Mg2CdZnSe4 (Cm), +1.6% biaxial strain in the (001) plane, other dimensions held by r²SCAN (remark: without LO-TO splitting) => highest Γ-point phonon frequency 286 cm⁻¹
magnesium antimonate (P-31m, trigonal) by HSE06 (remark: without LO-TO splitting) => highest Γ-point phonon frequency 683 cm⁻¹
CdPd6Hf (P4/mmm, tetragonal), at the lattice parameters of HfPd6In by r²SCAN (remark: without LO-TO splitting) => highest Γ-point phonon frequency 196 cm⁻¹
cubic MnZrF6 (Fm-3m) by r²SCAN (remark: without LO-TO splitting) => highest Γ-point phonon frequency 640 cm⁻¹
CuTaTi2 (P4/mmm, tetragonal) by PET-OMat-S (machine-learned potential) (remark: without LO-TO splitting) => highest Γ-point phonon frequency 236 cm⁻¹
CaAg2SnSe4 (I-4) by PET-OMat-S (machine-learned potential) (remark: without LO-TO splitting) => highest Γ-point phonon frequency 210 cm⁻¹
WV (Fd-3m, cubic), ε_biax = +1.5% in the (111) plane by HSE06 (remark: without LO-TO splitting) => highest Γ-point phonon frequency 300 cm⁻¹
Al2In2PAs3 (Cm, monoclinic) by PBEsol (remark: without LO-TO splitting) => highest Γ-point phonon frequency 367 cm⁻¹
B3AlN3As (Amm2), at 1.5 GPa by HSE06 (remark: without LO-TO splitting) => highest Γ-point phonon frequency 1276 cm⁻¹
Ti5Ni3 (P4/mmm) by MACE-MPA-0 (machine-learned potential) (remark: without LO-TO splitting) => highest Γ-point phonon frequency 288 cm⁻¹
Rh3Zr2Y (P4/mmm, tetragonal) by HSE06 (remark: without LO-TO splitting) => highest Γ-point phonon frequency 208 cm⁻¹
ZnCoMn2 (P4mm, tetragonal), ε_biax = +0.75% in the (100) plane by r²SCAN (remark: without LO-TO splitting) => highest Γ-point phonon frequency 254 cm⁻¹
AlZn2Y4In (R-3m, rhombohedral) by PET-OMAD-S (machine-learned potential) (remark: without LO-TO splitting) => highest Γ-point phonon frequency 256 cm⁻¹
LuCuGa (P63/mmc) by HSE06 (remark: without LO-TO splitting) => highest Γ-point phonon frequency 213 cm⁻¹
InSc3Sr2O8 (Cm, monoclinic), ε_biax = +2.25% in the (100) plane by B3LYP (remark: without LO-TO splitting) => highest Γ-point phonon frequency 618 cm⁻¹
K3LuTa2O8 (P-3m1) by r²SCAN (remark: without LO-TO splitting) => highest Γ-point phonon frequency 921 cm⁻¹
Zn2PdHf (F-43m, cubic) by r²SCAN (remark: without LO-TO splitting) => highest Γ-point phonon frequency 182 cm⁻¹
Au2Tl2Se3S (Amm2, orthorhombic) by r²SCAN (remark: without LO-TO splitting) => highest Γ-point phonon frequency 305 cm⁻¹
L12-ordered CoNi3 by MEAM (force field) (remark: without LO-TO splitting) => highest Γ-point phonon frequency 317 cm⁻¹
PtMgLiSb (F-43m, cubic) by r²SCAN (remark: without LO-TO splitting) => highest Γ-point phonon frequency 320 cm⁻¹
Mn2RuC6As6 (P-31m) by r²SCAN (remark: without LO-TO splitting) => highest Γ-point phonon frequency 1131 cm⁻¹
Cu4SrAs2 (R-3m, rhombohedral) by PET-OMat-S (machine-learned potential) (remark: without LO-TO splitting) => highest Γ-point phonon frequency 198 cm⁻¹
rock-salt GaN (Fm-3m), -3% biaxial strain in the (111) plane, other dimensions held by r²SCAN (remark: without LO-TO splitting) => highest Γ-point phonon frequency 335 cm⁻¹; vs expt.: unstrained GaN (F-43m): highest zone-centre phonon 552 cm⁻¹
Cd3MgOTe3 (Pm, monoclinic) by r²SCAN (remark: without LO-TO splitting) => highest Γ-point phonon frequency 496 cm⁻¹
AlPd2Fe2 (R-3m, rhombohedral), at the lattice parameters of Fe2Co2Al by PET-OMat-S (machine-learned potential) (remark: without LO-TO splitting) => highest Γ-point phonon frequency 435 cm⁻¹
LiTi (P4/nmm, tetragonal) by HISS (remark: without LO-TO splitting) => highest Γ-point phonon frequency 342 cm⁻¹
ordered InAs0.8Sb0.2 (R3m, rhombohedral), pressure: 2 GPa by r²SCAN (remark: without LO-TO splitting) => highest Γ-point phonon frequency 232 cm⁻¹
Mn3AsTe4 (I-42m) by PBEsol (remark: not the ground state; without LO-TO splitting) => highest Γ-point phonon frequency 192 cm⁻¹
CrV3 (P4/mmm, tetragonal) by optPBE-vdW (remark: without LO-TO splitting) => highest Γ-point phonon frequency 289 cm⁻¹
Ti7Mo (P4/mmm) by HSE06 (remark: without LO-TO splitting) => highest Γ-point phonon frequency 261 cm⁻¹
gallium arsenide, shear strain of +6.75% between the [001] and [110] directions by r²SCAN (remark: without LO-TO splitting) => highest Γ-point phonon frequency 274 cm⁻¹; vs expt.: unstrained GaAs (F-43m): highest zone-centre phonon 267.5 cm⁻¹ (zone-centre TO phonon)
Zn2SrO3 (Immm, orthorhombic) by SevenNet-0 (machine-learned potential) (remark: without LO-TO splitting) => highest Γ-point phonon frequency 542 cm⁻¹